Relaxed structures from a DFT study of 2H-MoS2 (P63/mmc) with Sb on 2.08% of the S sites (7.7×10²⁰ cm⁻³); bulk layered crystal, periodic array of neutral dopants, at the undoped r2SCAN+rVV10 lattice

They can include metastable forms, forms that only their symmetry keeps from distorting, and reference structures, such as a clean host or a free molecule. Many lattices were held, and may come from another functional.

A doped cell (24 Mo, 47 S and 1 Sb atoms), relaxed in r2SCAN+rVV10 on the undoped crystal's lattice:
72
Lattice="0 10.9923 0 -9.5196 5.4962 0 0 0 12.4361" pbc="T T T"
S -3.176 3.662 1.533
S 0 3.661 1.529
S -7.932 6.407 1.528
S -4.758 6.408 1.534
S -1.587 6.41 1.534
S -6.343 9.158 1.533
S -3.174 9.154 1.534
S 0 9.153 1.533
S -7.932 11.906 1.534
S -4.762 11.904 1.534
S -1.588 11.904 1.529
S -6.345 14.651 1.534
Mo 0 1.828 3.086
Mo -4.761 4.577 3.093
Mo -1.589 4.578 3.087
Mo -6.344 7.325 3.087
Mo -3.173 7.324 3.094
Mo 0 7.323 3.093
Mo -7.93 10.074 3.087
Mo -4.758 10.073 3.093
Mo -1.587 10.069 3.087
Mo -6.346 12.82 3.094
Mo -3.176 12.822 3.087
Mo -7.933 15.565 3.087
S -3.174 3.661 4.649
S 0 3.665 4.637
S -7.929 6.405 4.637
S -6.345 9.157 4.649
S 0 9.155 4.649
S -1.591 11.902 4.637
S -4.761 6.409 4.65
S -1.586 6.407 4.651
S -3.172 9.157 4.651
S -7.933 11.903 4.651
S -4.758 11.905 4.651
S -6.348 14.653 4.65
Sb -9.517 7.329 7.374
S -3.177 1.835 7.798
S -4.763 4.585 7.799
S -1.589 4.587 7.797
S -6.335 7.332 7.796
S -3.169 7.33 7.798
S -7.923 10.083 7.797
S -4.749 10.082 7.8
S -1.584 10.07 7.798
S -9.516 12.818 7.801
S -6.343 12.825 7.798
S -7.928 15.565 7.796
Mo -3.179 3.671 9.349
Mo -6.333 9.167 9.348
Mo -9.515 14.647 9.35
Mo -7.898 6.395 9.36
Mo -4.751 6.417 9.356
Mo -1.588 6.416 9.357
Mo -9.516 9.198 9.361
Mo -3.169 9.157 9.358
Mo -7.924 11.911 9.357
Mo -4.761 11.913 9.358
Mo -1.615 11.891 9.362
Mo -6.343 14.652 9.357
S -3.183 1.847 10.912
S -4.759 4.584 10.907
S -1.601 4.586 10.911
S -9.516 7.329 10.853
S -6.33 7.342 10.91
S -3.17 7.33 10.913
S -7.911 10.082 10.911
S -4.753 10.079 10.908
S -1.578 10.06 10.912
S -9.516 12.822 10.908
S -6.343 12.826 10.913
S -7.934 15.557 10.911
